DFT results

Task: estimate the HSE06+D3 result for C2H6Zn in #14.
Answer: computed smallest direct gap 5.671 eV

Task: estimate the r²SCANh result for PdTe2Br6 in #2.
Answer: computed smallest direct gap 2.215 eV

Q: What does LC-ωPBE give for BaCaTi2O6 in #123?
A: The computed smallest direct gap is 8.611 eV.

Task: estimate the sX-LDA result for Pb4SnSe3Te2 in I4mm (+1% biaxial strain in the (001) plane).
Answer: computed smallest direct gap 0.538 eV

In experiments on CdSiAs2 (I-42d), the band gap is 1.55 eV (chalcopyrite, 298 K, direct).
Task: estimate the rMS-RPBEl result for chalcopyrite CdSiAs2.
Answer: computed smallest direct gap 0.863 eV

Q: What does M06-HF give for Cd5ZnSe5Te in #25?
A: The computed smallest direct gap is 6.306 eV.

Q: What does HSE06+D3 give for C18H16Cl2N4Pd in P-1 (at 1.5 GPa)?
A: The computed smallest direct gap is 4.239 eV.

Task: estimate the optB86b-vdW result for In7GaSe5S3 in P3m1 (at 4.5 GPa).
Answer: computed smallest direct gap 0.494 eV

Task: estimate the HSE06@PBE result for InGaSSe in #31 (biaxially strained by +2% in the (001) plane, cell otherwise fixed).
Answer: computed smallest direct gap 2.178 eV

Q: What does evGW@r²SCAN give for In2GaBNP3 in #1 (-1% (010) biaxial strain)?
A: The computed smallest direct gap is 0.676 eV.

Task: estimate the DFT (LDA) result for MgInAlTe4 in I-4.
Answer: computed smallest direct gap 1.288 eV

Task: estimate the DFT-HSE06 result for InGa2Al3P6 in #146 (in the InGa2Al3As6 lattice).
Answer: computed smallest direct gap 1.989 eV

Task: estimate the r²SCANh result for In3AlNAs3 in #156 (-1.2% (0001) biaxial strain).
Answer: computed smallest direct gap 0.251 eV

Task: estimate the mBJ result for CdSn2ZnO4 in #44.
Answer: computed smallest direct gap 1.767 eV

Task: estimate the HSE12s result for Sc2Sb2Se3Te3 in Pm (remark: doubtful: the cells may differ in a second way, such as a distortion that only some of them made, so their differences needn't come from the stated change).
Answer: computed smallest direct gap 0.773 eV

Task: estimate the r²SCAN0 result for SbGaO2Se in #99 (+0.75% (001) biaxial strain).
Answer: computed smallest direct gap 3.545 eV and median optical excitation energy 6.652 eV

Task: estimate the HSEsol result for CaInSbSe in R3m.
Answer: computed smallest direct gap 1.115 eV

Q: What does HSE06+D3(BJ) give for C5H8F4N2O in C2/c (at 1.5 GPa)?
A: The computed smallest direct gap is 6.410 eV.

Q: What does HSE12 give for PdSiSe in #29?
A: The computed smallest direct gap is 1.031 eV.

Q: What does DFT (LDA) give for p-chloranil (C6Cl4O2) (+3% (001) biaxial strain)?
A: The computed smallest direct gap is 1.537 eV.

Q: What does revPBE0 give for Cs2H2SSe in #2 (pressure: 1.5 GPa)?
A: The computed smallest direct gap is 4.770 eV and the median optical excitation energy is 9.737 eV.

Task: estimate the M06-2X result for K2SI3Br3 in #42 (+0.8% (001) biaxial strain).
Answer: computed smallest direct gap 3.898 eV

In the lab, MgSiO3 (enstatite, Pbca) shows a band gap of 8.8 eV (300 K, normal-incidence specular reflectance).
Q: What does DFT-HSE06 give for CaIrO3-type MgSiO3?
A: The computed smallest direct gap is 7.100 eV and the median optical excitation energy is 15.75 eV.

Q: What does B1WC give for beta-KrF2 in P42/mnm (at 4 GPa)?
A: The computed smallest direct gap is 4.879 eV.

Task: estimate the DFT-HSE06 result for Mg3Hg4Se2Te5 in #160 (+1.6% [0001] uniaxial strain, lateral dimensions fixed).
Answer: computed smallest direct gap 0.511 eV, E_strain 1.744 meV/atom and σ_uniaxial (tensile > 0) 1.079 GPa

Task: estimate the DFT-r2SCAN result for Cs2RbMg12As9 in #65.
Answer: computed smallest direct gap 1.566 eV

As measured, unstrained YNbO4 (C2/c) has a band gap of 4.4 eV (transmittance).
Task: estimate the DFT-r2SCAN result for tetragonal YNbO4 (-1% (001) biaxial strain).
Answer: computed smallest direct gap 4.552 eV

Q: What does DFT-HSE06 give for Na2O in #227?
A: The computed smallest direct gap is 2.368 eV.

Q: What does DFT-PBEsol give for CsB3S5 in P1?
A: The computed smallest direct gap is 2.429 eV.

Q: What does HSE06+D3 give for C6H14N2 in #14 (+1.5% (001) biaxial strain)?
A: The computed smallest direct gap is 5.865 eV and the hole eff. mass (directional harmonic avg.) is 2.184 m_0.

Q: What does rev-vdW-DF2 give for SOF2 in #14 (pressure: 1 GPa)?
A: The computed smallest direct gap is 4.976 eV.

Q: What does B3PW91 give for C22H12S2 in #4 (+3% shear deformation between [010] and [100]) (remark: doubtful: the cells may differ in a second way, such as a distortion that only some of them made, so their differences needn't come from the stated change)?
A: The computed smallest direct gap is 2.446 eV.